Calculated properties

When LiCuIn2Te4 (I-4, #82) is calculated with HSE06, the calculated Eg^dir is 1.58 eV and the bandgap calculated with spin–orbit coupling (SOC) is 1.31 eV. We ran r2SCAN on MgNb2N4 (P-3m1, #164) and found that its calculated Eg^dir is 1.90 eV. We ran HSE06 on Li2YMn2Zr2N6H (Cm, #8) and found that its calculated Eg^dir is 2.62 eV. When NaScGeS4 (Pnma, #62) is calculated with HSE06, the calculated Eg^dir is 2.73 eV. When CaRu2O6 (P-31m, #162) is calculated with HSE06, the calculated Eg^dir is 2.53 eV, the density is 4.93 g cm⁻³ and the E_compound − E_competing phases is -28 meV atom⁻¹. In the lab, B2O3 (amorphous) shows a density of 1812 kg/m³ (298 K). We ran r2SCANh on B2O3 (P32) and found that its calculated Eg^dir is 10.25 eV, its density is 3.20 g cm⁻³ and its E_compound − E_competing phases is 46 meV atom⁻¹. Measurements on Cr2O3 (corundum, R-3c) find a smallest direct gap of 3.2 eV (film, 300 K, UV-Vis-IR absorption). Measurements on Cr2O3 (eskolaite, R-3c) find a density of 5.22 g/cm³. When Cr2O3 (R32, #155) is calculated with HSE06, the calculated Eg^dir is 3.92 eV, the density is 5.26 g cm⁻³ and the E_compound − E_competing phases is 36 meV atom⁻¹. We ran HSE06 on KCoO2 (I-42d, #122) and found that its calculated Eg^dir is 2.77 eV.